CaZnRuSi2 (space group I-4m2) by rSCAN => computed VBM–CBM gap 0.00 eV
KNa₂Au₃C₆ (space group C2/m) by EV93 => average electronic part of the relative permittivity 4.209, long-wavelength index of refraction (isotropic average) 2.052
Pt2Fe7 (space group P-31m) by HSEsol => density of states N(E) averaged over approximately EF ± 0.2 eV 0.320 states/eV per atom, spin polarization near the Fermi level -29.07 %, largest local magnetic moment (spin contribution) 3.228 μB
Ti₆MoAlC₄ (space group P6̄m2) by SOGGA => E_form -0.69 eV/atom
ZnBiI (space group Cmcm) by PET-OMat-S+D3(BJ) (machine-learned potential) => lowest optical phonon frequency at Γ (imaginary shown as negative) 21.42 1/cm
BaCaCuGa (space group R3m) by HSE06 => E_form -0.24 eV/atom
Sr₃CaZn₂N₃Cl₃ (space group Cm) by PBEsol => εs 12.2
MgVO3 (space group Cmcm), -3% uniaxial strain along [001], other dimensions held by PBEsol => largest local magnetic moment (spin contribution) 0.747 μB, ΔE vs. the undeformed cell 9.289 meV/atom, uniaxial stress (+ tensile, − compressive) -7.283 GPa
CaTa2O6 (space group P4/mmm) by SevenNet-l3i5 (machine-learned potential) (remark: without LO-TO splitting) => maximum zone-center phonon frequency (no LO-TO splitting) 879 1/cm
Ti₂Pt₂GeSi (space group R3m) by rSCAN => average volume per atom 17.2 Å³ per atom
Mg4Bi2O (space group I4/mmm) by TASK => effective mass of electrons 0.27 m_e
SbOF (space group R3̄m) by PBEsol => average volume per atom 15.2 Å³ per atom; vs lab value: SbOF (Pnma): volume = 16.62 Å³/atom (diffraction)
RbCd₅ (space group P6/mmm), lattice parameters set to RbAu₅ values by LDA => density of states N(E) averaged over approximately EF ± 0.2 eV 0.438 states/eV per atom
Pt₂CuIn (space group I4/mmm) by PBEsol => bulk elastic modulus 198 GPa
scheelite-type BaWO₄, ε_biax = +2% in the (001) plane by PBEsol => ΔE vs. the undeformed cell 4.231 meV/atom, mean in-plane stress σ∥ (positive = tensile) 1.990 GPa
CsRbPbBrI3 (space group Imm2) by LDA (remark: doubtful: it includes the strain energy of another functional's geometry) => ΔH_mix relative to Cs₂PbBrI₃ (Immm) and Rb₂PbBrI₃ (Immm) 0.209 meV/atom
KCdBiCl6 (space group P312) by PBEsol (remark: doubtful) => harmonic mean of the directional hole effective masses 5.833 m_e
Rb5HBr3F (space group Cm), on the lattice of Cs5HBr3F by r2SCAN (remark: without LO-TO splitting) => maximum zone-center phonon frequency (no LO-TO splitting) 489 1/cm
LaRuRhAs₂ (space group I4̄m2) by PBEsol => volumetric mass density 8.821 g cm⁻³, average nearest-neighbor distance 2.588 Å, lattice parameter a 4.067 Å, lattice parameter c 11.22 Å, avg. NN distance at the La site (16 neighbors) 3.349 Å
WS₃ (space group P4/ncc) by MS0 => average volume per atom 25.9 Å³ per atom
Cd4Zn3S5Te2 (space group R3m), +0.5% biaxial strain in the (0001) plane by HSE06 => computed VBM–CBM gap 0.53 eV
AgHg₂InSe₄ (space group I4̄2m), ε_biax = -2% in the (001) plane by LDA => average volume per atom 26.9 Å³ per atom
MgZn2Hg3Se4Te2 (space group Cm) by AM05 => effective mass of electrons 0.06 m_e
BiAg₂GaS₄ (space group I4̄) by LDA => average volume per atom 23.2 Å³ per atom
TeI3 (space group Cm) by rVV10 (remark: without LO-TO splitting) => maximum zone-center phonon frequency (no LO-TO splitting) 163 1/cm
ZnCrF₆ (space group R3̄), [0001] axis strained uniaxially by +1.2% by PBEsol+U => magnetic moment 0.25 μB per atom
BeLiAgGeS4 (space group I-4) by PBEsol => bulk elastic modulus 63 GPa
Ag₂HgSnS₃Se (space group Cm) by vdW-DF3-opt1 => average volume per atom 25.0 Å³ per atom
HfTe₂ (space group R3̄m) by rVV10 => density of states N(E) averaged over approximately EF ± 0.2 eV 0.247 states/eV per atom, mean carrier speed at the Fermi energy 4.363 10⁵ m/s
TiTa₂Mn₃ (space group P4/mmm) by r2SCAN => average volume per atom 13.8 Å³ per atom
BeCd₂ZnS₄ (space group R3m), [112̄0] axis strained uniaxially by +2.4% by optB86b-vdW => computed VBM–CBM gap 1.47 eV
HCl phase III, under 1 GPa by rVV10 => computed VBM–CBM gap 5.45 eV